| crystal | space group | system | method | remark | result | experimental value |
|---|---|---|---|---|---|---|
| C2VW | P-4m2 | - | MACE-MPA-0 (machine-learned potential) | - | bulk modulus 187 GPa | - |
| Ag (silver) | - | -3% equibiaxial strain in (001) | r2SCAN | - | volume 17.0 Å³ per atom | unstrained Ag (Fm-3m): volume = 17.06 Å³/atom (diffraction) |
| A15 Nb3Pb | Pm-3n | - | PBEsol | - | calculated band gap 0.00 eV | band gap = 0 eV (A15, a metal, no gap) |
| N2SZr2 | P-3m1 | - | PBEsol | - | lattice constant a 3.593 Å; lattice constant c 6.371 Å; density 5.654 g/cm³; mean distance to the nearest neighbour 2.257 Å; shortest distance from N to its first shell of neighbours 2.122 Å; longest distance from N to its first shell of neighbours 2.168 Å | a = 3.605, c = 6.421 Å (powder, diffraction) |
| GaSb (gallium antimonide) | - | -1% equibiaxial strain in (001) | PBE | - | energy relative to the unstrained cell 1.439 meV/atom; mean in-plane stress, positive in tension -0.793 GPa | - |
| Al4P3N | P-43m | - | PBEsol | - | density 2.570 g/cm³; mean distance to the nearest neighbour 2.121 Å; lattice constant a 5.178 Å; mean distance from P to its 4 nearest neighbours 2.337 Å; mean distance from N to its 4 nearest neighbours 1.992 Å | - |
| CuZn | Pmma | - | LDA | - | density of states within about 0.2 eV of the Fermi level 0.246 states/eV per atom; mean Fermi velocity 11.77 10⁵ m/s | - |
| BrFPb | P4/nmm | cell parameters taken from BaFBr | PBEsol | - | mean distance to the nearest neighbour 2.857 Å; mean distance from the Pb site to its 4 nearest neighbours 2.608 Å | - |
| La2PSe | P4/mmm | - | LDA | - | volume 26.4 Å³ per atom | - |
| GeO4Pb | I4_1md | - | PBEsol | - | volume 11.8 Å³ per atom | - |
| Ti2CuAl | P4/mmm | - | PET-OMAD-S (machine-learned potential) | - | shear modulus (Hill average) 39.15 GPa; Young's modulus (Hill average) 105.6 GPa; elastic constant C11 141.8 GPa; elastic constant C12 88.34 GPa; elastic constant C13 114.6 GPa; elastic constant C33 145.4 GPa | - |
| hcp strontium | - | - | LDA | - | density of states within about 0.2 eV of the Fermi level 1.360 states/eV per atom; mean Fermi velocity 2.393 10⁵ m/s | - |
| B2 ScRu | Pm-3m | - | PBEsol | - | volume 15.9 Å³ per atom | volume = 16.43 Å³/atom (diffraction) |
| CdTe (cadmium telluride) | - | [111] axis strained uniaxially by -2% | PBEsol | - | lattice constant a 6.476 Å; density 5.871 g/cm³; mean distance to the nearest neighbour 2.796 Å; shortest distance from Te to its first shell of neighbours 2.796 Å; longest distance from Te to its first shell of neighbours 2.808 Å; mean transverse strain 0.599 % | unstrained CdTe (F-43m): density = 5.854 g/cm³ (single crystal, 293 K); unstrained CdTe (β, cubic, F-43m): a = 6.48 Å |
| B3InN4 | P-43m | - | GFN1-xTB (tight binding) | - | electron effective mass 0.65 electron masses | - |
| fluorite-type lanthanum dihydride | - | -1.5% equibiaxial strain in (001) | r2SCAN | - | resistivity from phonons at 300 K (in the basal plane) 20.35 μΩ cm; resistivity from phonons at 300 K (along c) 22.39 μΩ cm; electron-phonon coupling constant λ 0.257; electrons' mean free path at 300 K 8.289 nm | unstrained LaH2 (Fm-3m): resistivity = 30 μΩ cm (295 K) |
| Ga3P2N | P3m1 | - | PET-OMAD-S (machine-learned potential) | without LO-TO splitting | highest zone-center phonon 557 cm⁻¹ | - |
| Ba | Im-3m | - | PBEsol | - | mean linear thermal expansion coefficient at 300 K 18.50 10⁻⁶/K | linear thermal expansion coefficient = 18.1 10⁻⁶/K (273 to 373 K) |
| wurtzite AlN | P63mc | +1% biaxial strain in the (0001) plane | PBEsol | - | shear modulus (Hill average) 117.8 GPa; Young's modulus (Hill average) 292.9 GPa; elastic constant C11 362.5 GPa; elastic constant C12 123.2 GPa; elastic constant C13 103.8 GPa | unstrained AlN (P63mc): shear modulus = 131 GPa (ceramic, average over several tests, plate impact tests), C12 = 149 GPa; unstrained AlN (hexagonal, P63mc): Young's modulus = 330 GPa; unstrained AlN (wurtzite, P63mc): C11 = 410 GPa (300 K), C13 = 99 GPa (298 K) |
| CaGe2Sn2 | P-3m1 | - | PBE+D3(BJ) | - | formation energy -0.26 eV per atom | - |
| CPTaV | P-6m2 | - | PBEsol | - | formation energy 0.03 eV per atom | - |
| N2TaZr | P-6m2 | - | r2SCAN | - | formation energy -1.56 eV per atom | - |
| BGaP2 | P-4m2 | - | PET-OMAD-S (machine-learned potential) | - | bulk modulus 115 GPa | - |
| CaCu5 | P6/mmm | - | PBEsol | - | volume 14.5 Å³ per atom | - |